Simulation summary

1. monoclinic RbTlIn2Cl4 (P2/m): DFT-PBEsol bulk modulus 22 GPa
2. trigonal YLuAl2O6 (P-3m1), -1% strain applied along the [1-100] axis: DD-r²SCANH theoretical band gap 6.58 eV
3. cubic Mn2FeAs (F-43m), (110)-plane biaxial strain: +3%: DFT (LDA) orbital moment of the most magnetic element 0.018 μB, energy relative to the unstrained cell 22.08 meV/atom, mean in-plane stress, positive in tension 10.07 GPa
4. cubic Mo4NiGaS8 (F-43m): DFT-PBEsol Poisson's ratio (Hill average) 0.368, longitudinal speed of sound in a polycrystal 5.986 km/s, transverse speed of sound in a polycrystal 2.731 km/s, elastic Debye temperature 357.2 K
5. monoclinic Pt16BiAs (C2/m): DFT-PBEsol bulk modulus 247 GPa
6. In2Sc3GaN6 (Pm): DFT-r2SCAN hole mass (harmonic mean over directions) 0.482 m_e, shear modulus (Hill average) 115.6 GPa, Young's modulus (Hill average) 289.6 GPa, Poisson's ratio (Hill average) 0.253, longitudinal speed of sound in a polycrystal 7.508 km/s
7. Sr2AgCd (P21/m): WC volume 31.5 Å³ per atom
8. rhombohedral RbK2Cu3Bi2 (R-3m): DFT-PBEsol energy of formation -0.07 eV per atom
9. cubic Ti3Sn (Pm-3m): rSCAN density of states within about 0.2 eV of the Fermi level 1.235 states/eV per atom
10. orthorhombic PbTiO3 (Amm2): DFT-PBEsol volume 12.4 Å³ per atom [experiment: PbTiO3 (P4mm): volume 12.68 Å³/atom (298 K, diffraction)]
11. Ag2LiSbTe4 (I-42m): DFT-HSE06 volume 33.4 Å³ per atom
12. rock-salt TiC (Fm-3m): MEAM (force field) longitudinal speed of sound in a polycrystal 9.904 km/s, transverse speed of sound in a polycrystal 5.835 km/s, elastic Debye temperature 871.1 K [experiment: longitudinal speed of sound 10.12 km/s (ceramic, ultrasonic pulse-echo), transverse speed of sound 6.1 km/s (ceramic, 96% dense, pulse-echo ultrasonic), Debye temperature 940 K (from elastic constants, per gram-atom basis, average or preferred value)]
13. tetragonal CrRh4CuAl2 (P4/mmm): DFT-r2SCAN energy of formation -0.64 eV per atom
14. A15 V3Pd (Pm-3n), +0.5% uniaxial strain along [111]: DFT-HSE06 density of states within about 0.2 eV of the Fermi level 1.133 states/eV per atom, energy relative to the unstrained cell 0.236 meV/atom, uniaxial stress, positive in tension 1.052 GPa
15. triclinic La2Fe2SiGe3 (P-1): DFT-r2SCAN volume 19.0 Å³ per atom
16. orthorhombic La2TbAg (Imm2): MACE-MPA-0 (machine-learned potential) (remark: not the ground state; without LO-TO splitting) top optical phonon 97 cm⁻¹
17. cubic CaCoZn3 (Pm-3m): SevenNet-l3i5 (machine-learned potential) (remark: without LO-TO splitting) top optical phonon 346 cm⁻¹
18. trigonal V2Mn (P-3m1): PET-OMat-S (machine-learned potential) lowest optical phonon at the zone centre (negative if imaginary) 232.3 cm⁻¹
19. hexagonal IrGa2Al6 (P-62m): DFT-HSE06 density of states within about 0.2 eV of the Fermi level 0.227 states/eV per atom
20. orthorhombic MnNiSn (Cmcm): DFT-r2SCAN net moment 1.30 μB per atom
21. In4BiS3 (I4/mmm), at 3 GPa: DFT-r2SCAN lattice constant a 5.774 Å, lattice constant c 11.28 Å, density 6.748 g/cm³, mean distance to the nearest neighbour 2.772 Å, shortest distance from In to its first shell of neighbours 2.670 Å, longest distance from In to its first shell of neighbours 2.971 Å
22. monoclinic SrMg3PbN4 (Cm), -3% strain applied along the [001] axis: DFT-r2SCAN lattice constant a 11.98 Å, lattice constant b 3.524 Å, lattice constant c 8.345 Å, density 5.439 g/cm³, mean distance to the nearest neighbour 2.138 Å, shortest distance from N to its first shell of neighbours 2.005 Å
23. V7Ag (I4/mmm): DFT-HSE06 theoretical band gap 0.00 eV
24. orthorhombic PtBiSe (Pmn21), +2.25% shear, axes [001] and [100]: DFT-HSE06 theoretical band gap 0.00 eV [experiment: unstrained PtBiSe (pyrite type): band gap 0 eV (a metal, no gap)]
25. monoclinic Sr2Zr3O8 (C2/m), 4 GPa: DFT (LDA) hole mass (harmonic mean over directions) 2.019 m_e
26. orthorhombic Co2Pt (Cmcm), -3.6% strain applied along the [100] axis: DFT-PBEsol volume 12.0 Å³ per atom
27. orthorhombic Hf2TiSiO8 (Cmm2), (001)-plane biaxial strain: -1%: DFT-PBEsol lattice constant a 6.414 Å, lattice constant b 6.465 Å, lattice constant c 6.083 Å, density 7.384 g/cm³, mean distance to the nearest neighbour 1.883 Å, shortest distance from O to its first shell of neighbours 1.794 Å
28. tetragonal Ba3CaTi4O10 (I4/mmm): DFT-r2SCAN transverse speed of sound in a polycrystal 3.782 km/s, elastic Debye temperature 519.2 K
29. orthorhombic Y2HfO5 (Cmcm), ε_biax = +2.4% in the (001) plane, all other strains zero: PBE0@PBE theoretical smallest direct gap 6.545 eV
30. hexagonal TaRuGe (P-6m2): revTPSS density of states within about 0.2 eV of the Fermi level 0.478 states/eV per atom, mean Fermi velocity 6.062 10⁵ m/s
31. cubic Cs2NaYbCl6 (Fm-3m), (001)-plane biaxial strain: +2.4%: DFT-r2SCAN (remark: doubtful) hole mass (harmonic mean over directions) 1.880 m_e
32. ZrFePd2 (I4/mmm): DFT-HSE06 elastic constant C13 126.2 GPa, elastic constant C33 250.3 GPa, elastic constant C44 77.31 GPa, largest spin moment on one atom 3.414 μB, Poisson's ratio (Hill average) 0.328, longitudinal speed of sound in a polycrystal 4.945 km/s